First-principles data

ordered InP0.75As0.25 (Amm2) / PET-OMat-S (machine-learned potential) / volume per atom: 27 Å³ per atom
ordered W0.75Mo0.25S0.5Se1.5 (P3m1), +1.6% (0001) biaxial strain, out-of-plane dimension fixed / PBE+D3(BJ) / energy relative to the unstrained structure: 7.163 meV per atom / half-trace of the in-plane stress tensor (compression negative): 3.747 GPa
W3S4Se2, isolated sheet / GGA-PBE / calculated lowest direct bandgap: 1.734 eV
hollandite KIr4O8 (I4/m), (001)-plane biaxial strain: -1% / PET-OMAD-S (machine-learned potential) / volume per atom: 12 Å³ per atom [experiment: unstrained KIr4O8 (I4/m): volume 12.23 Å³/atom (110 K, diffraction)]
ordered Cd0.5Mg0.5S0.5Se0.5 (P3m1) / MACE-MPA-0 (machine-learned potential) / frequency of the lowest Γ-point optical mode (negative values denote imaginary frequencies): 58.99 cm^-1
TiCrCSi (R3m), -3% axial strain in the [0001] direction / MACE-MPA-0 (machine-learned potential) / volume per atom: 12 Å³ per atom
ordered CdSn0.5Ge0.5O3 (R3) / GGA-PBEsol / calculated lowest direct bandgap: 0.825 eV
MgCuO2 (P3m1) / r²SCAN (remark: doubtful: it includes the strain energy of another functional's geometry) / ΔH_f: -1.7 eV atom⁻¹
MgCd2Te3 (P3m1), (0001)-plane biaxial strain: +1% / GGA-PBEsol / calculated E_gap: 1.0 eV
ordered Mg0.25Cd0.5Hg0.25Te (Cm), -2.4% axial strain in the [001] direction / GGA-PBEsol / lattice constant a: 15.29 Å / b: 4.638 Å / c lattice constant: 7.715 Å / calculated density: 5.931 g/cc / average distance from each atom to its closest neighbor: 2.785 Å / shortest Te–neighbor distance in the first coordination shell: 2.774 Å
ordered ZnS0.5Se0.5 (R3m) / GGA-PBE / volume per atom: 22 Å³ per atom
cubic CaTiO3 (Pm-3m), at 2.5 GPa / rigid-ion Morse (force field) / volume per atom: 11 Å³ per atom [experiment: CaTiO3 (Pnma) at ambient pressure: volume 11.17 Å³/atom (diffraction)]
ordered PbS0.2Te0.8 (I4/mmm) / GGA-PBE / lattice constant a: 4.579 Å / c lattice constant: 32.24 Å / calculated density: 7.757 g/cc / average distance from each atom to its closest neighbor: 3.151 Å / shortest S–neighbor distance in the first coordination shell: 2.977 Å / maximum first-shell S–neighbour separation r_max: 3.238 Å
LuAgTa4O12 (P-1) / r²SCAN (remark: doubtful: it includes the strain energy of another functional's geometry) / ΔH_f: -3.0 eV atom⁻¹
GeSi2 (Imm2), (001)-plane biaxial strain: +1.6% / r²SCAN / volume per atom: 21 Å³ per atom
NbPI (P-6m2), (0001)-plane biaxial strain: +1.5% / PBE+D3(BJ) / volume per atom: 22 Å³ per atom